Calculated properties

CuIn (P63/mmc), +3% uniaxial strain along [1-100] by DFT-HSE06 (remark: doubtful: the k-mesh, or the interpolation on it, may be too coarse) => energy relative to the unstrained cell 0.243 meV/atom, uniaxial stress, positive in tension -0.680 GPa
Sc3CoIn2 (P4/mmm), -1.2% biaxial strain in the (110) plane by DFT-r2SCAN (remark: doubtful) => density of states within about 0.2 eV of the Fermi level 0.326 states/eV per atom
SrPb2SnO (P4/mmm) by DFT-PBEsol => elastic constant C44 28.29 GPa, Poisson's ratio (Hill average) 0.272, longitudinal speed of sound in a polycrystal 3.404 km/s, transverse speed of sound in a polycrystal 1.907 km/s, elastic Debye temperature 216.2 K
HfTiMnAu (P4mm) by OFR2 => formation energy -0.38 eV/atom
1T-TaS2, +3.6% uniaxial strain along [11-20] by DFT (LDA) => volume 18.4 Å³/atom; vs experimental value: unstrained TaS2 (Fmm2): volume 35.06 Å³/atom (diffraction)
CuPd2In (Fm-3m) by r2SCAN+D3(BJ)-ATM => volume 15.1 Å³/atom
SiO2 (P21/c), +0.75% biaxial strain in the (100) plane by DFT-r2SCAN => lattice constant a 8.592 Å, lattice constant b 5.037 Å, lattice constant c 10.10 Å, density 2.250 g/cm³, mean distance to the nearest neighbour 1.612 Å, shortest distance from O to its first shell of neighbours 1.611 Å; vs experimental value: unstrained SiO2 (amorphous, fused quartz): density 2200 kg/m³ (298 K)
GeSe2 (P41212) by DFT (LDA) => volume 25.0 Å³/atom